Simulation summary

orthorhombic Ag3Pd3Sn2 in Pmm2, #25 / PET-OMat-S (machine-learned potential) / volume 17.6 Å³ per atom
rhombohedral MgGeN2 in R3m, #160, (0001) in-plane biaxial strain of +0.8% / GGA-PBEsol / strain normal to the (0001) plane -0.313 %
CsCl-type TiRu / DFT-LDA / elastic constant C44 94.28 GPa
tetragonal HfSi5N8 in I-4, #82 / GGA-PBE / volume 10.7 Å³ per atom
ZrO2 in Pca21, +2% biaxial strain in the (100) plane / GGA-PBE / hole mass (harmonic mean over directions) 1.827 m_e / energy relative to the unstrained cell 11.53 meV/atom / mean in-plane stress, positive in tension 8.190 GPa
cubic MoSi2 in Fm-3m, #225 / rSCAN (remark: doubtful: it includes the strain energy of another functional's geometry) / energy relative to the P6222 structure 826.5 meV/atom
BaBi2Te4, two-dimensional structure / GGA-PBE / electron effective mass 0.11 electron masses
cotunnite-type SrH2 in Pnma, -3.6% biaxial strain in the (001) plane, other dimensions held / WC / hole mass (harmonic mean over directions) 1.797 m_e / energy relative to the unstrained cell 11.68 meV/atom / mean in-plane stress, positive in tension -3.935 GPa
NiBi2 in C2/m, -2.4% biaxial strain in the (001) plane, other dimensions held / SevenNet-0 (machine-learned potential) / energy relative to the unstrained cell 10.64 meV/atom / mean in-plane stress, positive in tension -3.248 GPa
rammelsbergite (NiAs2) in Pnnm, #58, (001) in-plane biaxial strain of +0.8% / GGA-PBE / volume 16.9 Å³ per atom; vs expt.: unstrained NiAs2 (Pnnm): volume = 16.29 Å³/atom (diffraction)
InGaAl2O6 in Cm, +3% biaxial strain in the (100) plane / SevenNet-l3i5 (machine-learned potential) / volume 11.4 Å³ per atom
LuSi2 in P6/mmm, +1.5% biaxial strain in the (0001) plane, other dimensions held / r²SCAN / density of states within about 0.2 eV of the Fermi level 0.527 states/eV per atom / mean Fermi velocity 7.361 10⁵ m/s / energy relative to the unstrained cell 5.986 meV/atom / mean in-plane stress, positive in tension 3.563 GPa
Bi2FeAlO6 in Fm-3m / PW91 / spin polarisation near the Fermi level -96.85 %
trigonal MgZnO2 in P3m1, #156 / AM05 / volume 11.9 Å³ per atom
tetragonal CdCoO2 in P4/mmm, #123 / GGA-PBE (remark: not the ground state) / lowest optical phonon at the zone centre (negative if imaginary) -164.7 cm⁻¹
TiTaNbC3 in P-3m1, at 4 GPa / GGA-PBEsol / change in volume -1.261 %